{"formula": "tetragonal SrPt2P2", "sg": "I4/mmm, #139", "xc": "HSE06 hybrid DFT", "atomic volume [Å3/atom]": 17.6}
{"formula": "Ta4AlW5", "sg": "P4/mmm", "case": "+2.4% biaxial strain in the (100) plane", "xc": "HSE06 hybrid DFT", "atomic volume [Å3/atom]": 16.9}
{"formula": "tetragonal SmSF", "sg": "P4/nmm, #129", "case": "under an applied pressure of 12 GPa", "observed": "SmSF (P4/nmm) at ambient pressure: volume = 17.29 Å³/atom (diffraction)", "xc": "GGA-PBEsol", "atomic volume [Å3/atom]": 15.3}
{"formula": "MgSb2O6", "sg": "P-31m", "observed": "MgSb2O6 (P42/mnm): volume = 10.97 Å³/atom (diffraction)", "xc": "rSCAN", "atomic volume [Å3/atom]": 11.5}
{"formula": "P8TeSe11", "sg": "P1", "xc": "rev-vdW-DF2", "atomic volume [Å3/atom]": 24.9}
{"formula": "PtNi4Al5", "sg": "P4/m", "xc": "SevenNet-l3i5 (machine-learned potential)", "atomic volume [Å3/atom]": 12.6}
{"formula": "monoclinic ZrTeFI", "sg": "Pm, #6", "xc": "PET-MAD-S 1.6+D3(BJ) (machine-learned potential)", "atomic volume [Å3/atom]": 25.0}
{"formula": "β-tungsten monoboride", "case": "uniaxial [010] strain of -1.6%", "observed": "unstrained WB (I41/amd): volume = 10.27 Å³/atom (diffraction)", "xc": "HISS+SOC", "atomic volume [Å3/atom]": 10.1}